CsCd4As3 (P4/mmm)
functional: r²SCAN
volume: 28.1 Å³/atom
observed: volume 27.29 Å³/atom (200 K, diffraction)

RbAg3S2 (C2/m)
functional: r²SCAN+rVV10
formation energy: -0.49 eV/atom

SbB2O4F (P31)
functional: DD-r²SCANH with spin-orbit coupling
computed band gap: 6.94 eV

RbAuSe (Cmcm)
functional: r²SCAN+rVV10
bulk modulus: 19 GPa

LiCrSi2O6 (C2/c)
functional: r²SCAN+U
computed band gap with all the Li removed: 0.47 eV

K2CoCl6 (Fm-3m)
functional: r²SCAN+U
formation energy: -1.28 eV/atom

NiMn2Cr2O8 (P-1)
functional: r²SCAN
formation energy: -2.01 eV/atom

half-Heusler LiAlSn
functional: r²SCAN
magnetic moment: 0.00 μB/atom

Cs5V2Sb2As2 (C2/m)
functional: r²SCAN+rVV10
remark: the magnetic order is undecided
largest atomic moment: 1.69 μB
magnetisation: 0.09 T
lead of parallel spins over the best other order: 1 meV per magnetic atom

Pd2IrTe4 (R-3m)
functional: r²SCAN+rVV10
volume: 23.3 Å³/atom

Pd2I5Br (P-1)
functional: r²SCAN+rVV10
density: 6.29 g/cm³
energy above competing phases: 15 meV/atom
cohesive energy: 2.42 eV/atom

MnNi3N (Pmmm)
functional: r²SCAN+rVV10
magnetic moment: 0.00 μB/atom

W3Mo2Cl15 (C2/m)
functional: r²SCAN+U+rVV10
computed least direct gap: 2.23 eV

Ac2Ti2As2O3 (I4/mmm)
functional: r²SCAN
bulk modulus: 91 GPa

Ag2CdO2 (P41212)
functional: r²SCAN
formation energy: -0.57 eV/atom

KAuSb (P63/mmc)
functional: r²SCAN
shear modulus: 14 GPa
Young's modulus: 36 GPa